K3Sb2(NO3)2F7 (C2/m): calculated and measured properties

Volume. Calculations give 14.99 Å³/atom with DFT-r2SCAN and 14.94 Å³/atom with r2SCANh. Measurements give 15.31 Å³/atom (diffraction).